## B19 WIr [Pmma], +0.75% biaxial strain in the (100) plane
SCAN results
cell volume per atom: 14.6 Å3/atom
expt.: unstrained WIr (Pmma): volume = 14.78 Å³/atom (diffraction)

## Cu2SnBr6 [#148], at 2 GPa
DD-RSH-CAM results
calculated direct band gap: 2.670 eV

## ordered Cs2S0.5Se0.5 [#123]
GGA-PBEsol results
cell volume per atom: 45.3 Å3/atom

## Cu2HgSiSe4 [#121]
HSE results
cell volume per atom: 22.8 Å3/atom

## NaAuBaTe2 [P2/c]
r²SCAN results
formation enthalpy: -1.21 eV atom⁻¹

## Na2LiPO4 [#121]
r²SCAN+D3(BJ)-ATM results
remark: doubtful: it includes the strain energy of another functional's geometry
formation enthalpy: -2.39 eV atom⁻¹

## TiTaGaC [#164], +1.5% biaxial strain in the (0001) plane
r²SCAN results
DOS near E_F (about ±0.2 eV): 0.302 states/eV per atom
E_strain: 6.998 meV atom⁻¹
mean in-plane stress σ_∥ (positive = tensile): 5.233 GPa

## BeMg3Se4 [#121]
r²SCAN results
CBM effective mass: 0.21 m_e